yttrium iron phosphide (YFe₄P₂) in #136 was studied in DFT (r2SCAN), where its mean atomic volume equals 13.9 Å³/atom.

Within DFT (r2SCAN), Cu16CdFe7Sn8Se32 in I-42m is found to have a mean atomic volume of 23.2 Å³/atom.

Within DFT (r2SCAN), zinc indium tin phosphide (ZnIn₂SnP₄) in #121 is found to have a mean atomic volume of 24.2 Å³/atom.

Within DFT (r2SCAN), silver zinc gallium sulfide (AgZnGaS₃) in #8 is found to have a mean atomic volume of 20.9 Å³/atom.

silver indium antimonide (Ag₆InSb) in #25 was studied in DFT (r2SCAN), where its mean atomic volume equals 18.9 Å³/atom.

Within DFT (r2SCAN), Sc3Zr2 in C2/m is found to have a mean atomic volume of 24.2 Å³/atom.

bismuth selenide (Bi₄Se₃) in #166 was studied in r2SCAN+D4, where its mean atomic volume equals 31.2 Å³/atom.

Within DFT (r2SCAN), copper titanium nitride (CuTi₆N₄) in #166 is found to have a mean atomic volume of 11.3 Å³/atom.

Within DFT (r2SCAN), Ga₂SiTe in #122 is found to have a mean atomic volume of 25.8 Å³/atom.

the Mn-Zn compound MnZn₅ in #65 was studied in DFT (r2SCAN), where its mean atomic volume equals 13.9 Å³/atom.

jeppeite (K2Ti6O13) in C2/m was studied in HSEsol, where its mean atomic volume equals 12.3 Å³/atom. When it is measured, the volume is 12.73 Å³/atom (diffraction).

Within r2SCAN+rVV10, B3 MgSe is found to have a mean atomic volume of 26.0 Å³/atom.